DFT results

| Formula | Symmetry | Theory | Remark | Result | measured |
|---|---|---|---|---|---|
| CdPtF6 | R-3 | r2SCAN | - | average volume per atom 13.8 Å^3/atom | volume = 13.82 Å³/atom (diffraction) |
| Th2Pd3Ge4 | Amm2 | PBEsol, quasi-harmonic to first order | - | average αL (PBEsol, 300–1000 K) 11.9 10⁻⁶/K; mean linear thermal expansivity at 300 K calculated with the PBEsol functional 11.5 10⁻⁶/K; PBEsol Grüneisen parameter γ at 300 K 2.19; isochoric thermal pressure coefficient at 300 K calculated with the PBEsol functional 4.58 MPa/K | - |
| Bi₂Cd₂S₃I₄ | P3̄m1, No. 164 | r²SCAN+D4 | or more | effective electron mass mn* in the direction of largest mass 50 m_0; highest hole effective mass in any crystal direction 50 m_0 | - |
| Cs₂Ag₃BH₄ | P3m1, No. 156 | r²SCAN+rVV10 | - | mass per unit volume 4.63 g/cm^3; formation energy with respect to competing phases 44 meV atom⁻¹; cohesion energy 2.91 eV per atom; density of states at the Fermi level 0.16 per eV per atom | - |